Calculated properties

| crystal | space group | functional | remark | formation enthalpy [eV per atom] | experimental value |
|---|---|---|---|---|---|
| Ho2Ni3Si5 | Ibam | DFT (PBE) | - | -0.79 | - |
| Ti4MoC5 | R-3m | PET-OMat-S (machine-learned potential) | - | -0.73 | - |
| Sc2AgCu | P4mm | revTPSS | doubtful: it includes the strain energy of another functional's geometry | -0.12 | - |
| SrPbO3 | Cmcm | r2SCAN meta-GGA | doubtful: it includes the strain energy of another functional's geometry | -1.94 | SrPbO3 (Pnma): formation enthalpy -949.4 kJ/mol (powder, 298.15 K, isoperibol solution calorimetry in 6M HCl) |